Calculated properties

crystal, symmetry, case, method, remark, result, observed
Al₅PtTi, P4/mmm, -, mBEEF, -, DOS near E_F (about ±0.4 eV) 0.441 states/eV per atom, -
Ga₅In₂As₂Sb₅, Imm2, "neutral Ga vacancy (site 2 of 3), vs. pure elements, 28 atoms/cell", vdW-DF-cx, doubtful: it includes the strain energy of another functional's geometry, defect formation enthalpy ΔH_f 2.3 eV, -
CsHg, P-1, -, HSE06, -, calculated bandgap 0.0 eV, -
K₂B₄BiPO₁₂, P1̄, -, SevenNet-0 (machine-learned potential), -, formation energy -2.0 eV atom⁻¹, -
WV₄Ti, F4̄3m, "Hf replacing vanadium, on 1 of 16 sublattice sites", r2SCAN, -, DOS near E_F (about ±0.4 eV) 1.234 states/eV per atom, -
GaRhLa, P4/nmm, "(100) face, thickness t = 6.4 Å", r2SCAN, -, surface energy γ 1.0 J m-2, -
TiSe2, Fd-3m, "(001) surface, 12.6 Å film", HSE06, -, calculated bandgap 0.2 eV, "bulk TiSe2 (1T, normal state (1x1x1), P-3m1): band gap = 0.08 eV (300 K, ARPES)"
K2CdSbH, P21/m, "(010) surface, 4.8 Å film", mBEEF, -, electron affinity 1.5 eV, -
Al₇AgCa₂, P4mm, "neutral Al vacancy (site 4 of 5), vs. pure elements, 40 atoms/cell", LDA, doubtful: it includes the strain energy of another functional's geometry, defect formation enthalpy ΔH_f 1.7 eV, -
TiZr₂Pb₃O₉, P3m1, "neutral Zr vacancy (site 2 of 2), vs. pure elements, 30 atoms/cell", SevenNet-0+D3(BJ) (machine-learned potential), -, defect formation enthalpy ΔH_f 14.3 eV, -
aluminum oxide, P6₃/mmc, "(101̄0) face, thickness t = 10.5 Å", LDA, -, E_vac − E_VBM 6.4 eV, -
V2CS, R-3m, "(11-20) surface, 9.1 Å film", HSE06, -, calculated bandgap 0.0 eV, -
BaSn2F5I, Pmma, "neutral Ba vacancy, 36-atom cell, from the pure elements", HSE06, doubtful: it includes the strain energy of another functional's geometry, defect formation enthalpy ΔH_f 9.5 eV, -
WCoP₂, P6₃/mmc, "(112̄0) face, thickness t = 8.2 Å", N12, -, DOS near E_F (about ±0.2 eV) 0.672 states/eV per atom, -
Mo₁₃Ti₁₃Si₂C₂₄, P1, middle impurity pair, r2SCAN+SOC, doubtful: it includes the strain energy of another functional's geometry, binding energy E_b of the defect pair (negative for attraction) -0.489 eV, -
MoWVGe₆, Fmm2, "(100) face, thickness t = 9.3 Å", WC, -, DOS near E_F (about ±0.2 eV) 0.758 states/eV per atom; spin polarisation of the electronic states near the Fermi level -4.19 %; maximum site-projected spin moment 1.538 μB, -